TaVCN (R3m), on the lattice of TaNbCN by PBE → computed bandgap energy 0.00 eV
Co₃Ni₂Si₁₀ (C2/m) by PBE → computed bandgap energy 0.00 eV
CdMg₃Se₄ (Amm2) by PBEsol+D3 → computed bandgap energy 1.92 eV
Nb₃TaO₈ (C222), -1% biaxial strain in the (100) plane by r2SCAN → computed bandgap energy 0.00 eV
GeSi₂O₆ (C2), on the lattice of TiSi2O6 by r2SCANh → computed bandgap energy 6.03 eV
Sn₆SSe₂Te₃ (C2/m), on the lattice of Pb6SSe2Te3 by rev-vdW-DF2 → computed bandgap energy 0.00 eV
Nb₄AsP₃ (Pmm2), +2% biaxial strain in the (001) plane, other dimensions held by LDA → computed bandgap energy 0.00 eV
HZO (P4̄m2), -1% uniaxial strain along [001] by GW (G₀W₀@PBE) → computed bandgap energy 5.75 eV
CaPbTi₂O₅S (Amm2), at 10 GPa by r2SCAN+rVV10 → computed bandgap energy 1.65 eV
Sr₃VMnO₈ (R3m) by HSE06 → computed bandgap energy 3.44 eV
silica (I4₁/amd) by r2SCAN → computed bandgap energy 6.98 eV; vs expt.: SiO2 (phase not stated): band gap 9.0 eV (indirect)
B1 lanthanum antimonide by HSEsol → computed bandgap energy 0.00 eV; vs expt.: band gap 0 eV (NaCl type, a metal, no gap)
TaNbMo2Ir4Si4 (Pm), -0.8% biaxial strain in the (001) plane by PBEsol → computed bandgap energy 0.00 eV
perovskite cesium calcium fluoride by GW (G₀W₀@PBE) → computed bandgap energy 10.52 eV
TiNb₅N₆ (Cmmm) by SCAN → computed bandgap energy 0.00 eV
KNbO3 (Amm2), started as Amm2 by PBE → computed bandgap energy 2.20 eV
SnS2, sheet by HSE06 → computed bandgap energy 2.49 eV
Fe3ZnC (Pm-3m) by PBEsol → computed bandgap energy 0.00 eV
tetragonal silver thiogallate, +3% biaxial strain in the (001) plane by PBE0@PBE → computed bandgap energy 2.65 eV; vs expt.: unstrained AgGaS2 (chalcopyrite, I-42d): band gap 2.73 eV (300 K)
KBeSb (P6₃/mmc) by HSE03 → computed bandgap energy 1.28 eV
Sn₂Ge₂SeTe₃ (Pm) by GW (G₀W₀@PBE) → computed bandgap energy 0.53 eV
NaCaIn₃P₄ (P4̄3m) by HSEsol → computed bandgap energy 1.07 eV
zirconium titanate (I4̄m2), +2% biaxial strain in the (001) plane, other dimensions held by LDA → computed bandgap energy 2.11 eV; vs expt.: unstrained ZrTiO4 (alloy, Pbcn): band gap 3.65 eV (diffuse reflectance at room temperature)
wurtzite copper iodide by r2SCAN → computed bandgap energy 1.72 eV; vs expt.: CuI (F-43m): band gap 2.95 eV